DFT results

PBE+rVV10L run on Ti2CaO5 (Pmmn), P = 5 GPa (remark: doubtful) finished: CBM effective mass = 1.13 mₑ
AM05 run on Zr3HfO8 (P1) finished: theoretical lowest direct band-gap energy E_dir = 3.664 eV
PET-OMat-S (machine-learned potential) run on W4S3O5, freestanding sheet finished: lowest ω_opt(Γ) (< 0 if imaginary) = 130.2 cm⁻¹
PBEsol run on AlGa2N3 (Immm), uniaxial [001] strain of +1% (remark: doubtful) finished: CBM effective mass = 0.28 mₑ
LDA run on SnMnCu2 (Cmcm), (100)-plane biaxial strain: -0.75% finished: net magnetization = 0.92 μB per atom [measured: unstrained SnMnCu2 (L21, Fm-3m): saturation moment per atom 1.03 μB (spontaneous magnetisation at 4.2 or 5 K)]
HSE06@PBE run on Tl2LiInCl6 (P-3m1), -1% uniaxial strain along [0001] finished: theoretical band gap Eg = 4.84 eV
PBE+D3(BJ) run on GaInS2 (P-6m2) finished: mean atomic volume = 23.9 Å³/atom
PBEsol run on LaScO3 (lanthanum scandate) (P3m1) (remark: doubtful: the cell is unstable against strain in DFT) finished: C11 = 202.2 GPa, C12 = 157.7 GPa, C13 = 83.68 GPa, C33 = 142.2 GPa, C44 = 66.85 GPa
MACE-MPA-0 (machine-learned potential) run on GaInAg2Se4 (Ama2) (remark: without LO-TO splitting) finished: ω_max(Γ) = 225 cm⁻¹
PBE run on Co13Y3B2 (P6/mmm) finished: maximum spin magnetic moment on a single atom = 1.550 Bohr magnetons
PBEsol run on In2Sc3N5 (R-3m), (0001)-plane biaxial strain: -2.4% finished: directional harmonic mean hole mass ⟨1/mh*⟩⁻¹ = 0.401 mₑ, elastic strain energy = 20.55 meV/atom, avg. in-plane stress (+ = tension) = -11.87 GPa
PBEsol run on Bi2Sn2Ni3 (Cm), -3% (010) biaxial strain, out-of-plane dimension fixed (remark: doubtful: the k-mesh, or the interpolation on it, may be too coarse) finished: average DOS within approximately ±0.2 eV of the Fermi level = 0.397 states/eV per atom
PBE run on Ru2SrBaO6 (P4/mmm) finished: heat of formation = -1.75 eV atom⁻¹
GFN1-xTB (tight binding) run on SnGeC14 (P-4m2) finished: directional harmonic mean hole mass ⟨1/mh*⟩⁻¹ = 0.513 mₑ, polycrystalline shear modulus in the Voigt-Reuss-Hill approximation = 227.9 GPa, Hill-averaged Young's modulus = 567.4 GPa, C11 = 704.0 GPa, C12 = 158.2 GPa
LDA run on WPtSe4 (P2/m) finished: average DOS within approximately ±0.2 eV of the Fermi level = 0.550 states/eV per atom
MACE-MPA-0+D3(BJ) (machine-learned potential) run on Ga2TeSe (P-6m2) finished: C44 = 13.38 GPa
rev-vdW-DF2 run on Ga3InSe4 (Cm), (100)-plane biaxial strain: -0.8% finished: CBM effective mass = 0.09 mₑ
r²SCAN run on fluorite-type platinum dialuminide finished: mean atomic volume = 17.1 Å³/atom [measured: volume 17.20 Å³/atom (diffraction)]
PET-OMAD-S (machine-learned potential) run on Ge4S3Te (R-3m) finished: lowest ω_opt(Γ) (< 0 if imaginary) = -93.61 cm⁻¹
SCAN run on Hf2LaKO6 (P4/mmm) finished: theoretical lowest direct band-gap energy E_dir = 4.199 eV
MACE-MPA-0 (machine-learned potential) run on Ba2LaAu3O6 (P4/mmm) finished: mean atomic volume = 18.2 Å³/atom
PBEsol run on defect chalcopyrite cadmium gallium selenide (I-4) finished: mean atomic volume = 25.3 Å³/atom [measured: volume 25.28 Å³/atom (diffraction)]
PET-OMat-S+D3(BJ) (machine-learned potential) run on In2Bi2Se3Te3 (Cm) (remark: without LO-TO splitting) finished: ω_max(Γ) = 186 cm⁻¹
PBE run on InBi (indium bismuthide) (P4/nmm), under uniaxial strain of +2.4% in the [001] direction, other dimensions fixed finished: average DOS within approximately ±0.2 eV of the Fermi level = 0.284 states/eV per atom, elastic strain energy = 1.704 meV/atom, applied uniaxial stress (σ > 0 for tension) = 0.738 GPa